CHGNet 0.3.0 (machine-learned potential) gives Ni3GeS4O [P-6m2] a lowest zone-centre optic mode frequency (negative when imaginary) of 50.11 cm^-1.

GFN1-xTB (tight binding) gives GaAl4As4Bi [R3m] a mean atomic volume of 24.6 Å3/atom.

GGA-PBE gives scandium(III) nitride (ScN) [F-43m] (at the lattice parameters of InN) (remark: without LO-TO splitting) an ω_max(Γ) of 406 cm^-1. Experiment gives ScN (Fm-3m) a highest zone-centre phonon of 340.7 cm⁻¹ (film, spectroscopic ellipsometry).

GGA-PBEsol predicts that Ge3C [P3m1] (under +1.5% shear between [1-100] and [0001]) has an electronic density of states near the Fermi level (within about 0.2 eV) of 0.195 states/eV per atom, an elastic strain energy of 0.614 meV atom⁻¹ and a tangential stress of 0.771 GPa.

PET-MAD-S 1.6 (machine-learned potential) gives D022 vanadium trialuminide [I4/mmm] (remark: without LO-TO splitting) an ω_max(Γ) of 402 cm^-1.

PBE+D3(BJ) gives WSeTe [P-6m2] (+3% (0001) biaxial strain) (remark: doubtful) a CBM effective mass of 0.44 m₀.

GGA-PBE predicts that Pb2TiSnO6 [Fm-3m] (uniaxial strain ε = -1% along [110]) has an elastic strain energy of 0.573 meV atom⁻¹ and a σ (uniaxial, tension positive) of -1.494 GPa.

r2SCAN+D3(BJ) gives BiVC2 [P63mc] (remark: doubtful: the gap is so narrow that the bands may be inverted) a CBM effective mass of 0.75 m₀.

WC gives Ge3SSe2 [P-3m1] (remark: doubtful: it includes the strain energy of another functional's geometry) a formation enthalpy of -0.27 eV atom⁻¹.

MACE-MPA-0 (machine-learned potential) predicts that V3Mn3Sn2 [Pm] has an arithmetic mean of the Voigt and Reuss shear moduli of 49.95 GPa and a Hill Young's modulus EH of 127.9 GPa.

rSCAN gives Cu2NiSn [Pm] a mean atomic volume of 13.4 Å3/atom. When Cu2NiSn (Fm-3m) is measured, the volume is 13.26 Å³/atom (diffraction).

GGA-PBEsol predicts that InGa2Al3P6 [Pm] (+1.5% (010) biaxial strain) (remark: doubtful) has a CBM effective mass of 0.39 m₀.

WC predicts that Sc3YAlN5 [R3m] (remark: doubtful: the gap is so narrow that the bands may be crossed or inverted) has a calculated bandgap of 0.05 eV.

rev-vdW-DF2 gives α-elemental chromium (remark: doubtful) a calculated bandgap of 0.00 eV. As measured, Cr (Im-3m) has a band gap of 0 eV (a metal, no gap).

GGA-PBE predicts that Mo3Ni3C [Fd-3m] has a magnetic moment of 0.00 μB per atom.

PBE+D3(BJ) gives HfSnS4 [P2/m] (+1.5% (100) biaxial strain) a mean atomic volume of 22.5 Å3/atom.

rev-vdW-DF2 predicts that Zn2STe [P-4m2] (-0.75% (110) biaxial strain) (remark: without LO-TO splitting) has an ω_max(Γ) of 260 cm^-1.

r2SCAN+rVV10 predicts that WCl6 [Im-3m] (+0.5% biaxial strain in the (001) plane) has a mean atomic volume of 34.3 Å3/atom. In the lab, unstrained WCl6 (R-3) shows a volume of 25.50 Å³/atom (diffraction).

GGA-PBEsol gives Cu2AlGaO4 [P-3m1] a calculated density of 5.745 g/cm3, a ⟨dNN⟩ of 1.873 Å, a lattice constant a of 2.907 Å, a lattice parameter c of 11.36 Å and a ⟨d⟩ from the Al site to its 6 NNs of 1.929 Å.

HSE06@PBE gives InGa5P3As3 [P3m1] (at 1.5 GPa) a calculated bandgap of 1.36 eV.

HSE06 predicts that orthorhombic perovskite potassium metaniobate has a calculated min. direct gap of 4.324 eV.

revPBE gives magnesium aluminium oxide (MgAl2O4) [R3m] (-1.5% (0001) biaxial strain) a directionally averaged hole effective mass (harmonic mean) of 1.634 m₀.

r²SCAN gives Ag3Cr2NiO6 [C2/m] a largest local magnetic moment (spin contribution) of 2.820 Bohr magnetons.

GGA-PBE predicts that LiFeNbO4 [Imma] (under +4.5% shear between [100] and [010]) has a largest local magnetic moment (spin contribution) of 3.613 Bohr magnetons, an elastic strain energy of 2.064 meV atom⁻¹ and a tangential stress of 1.276 GPa.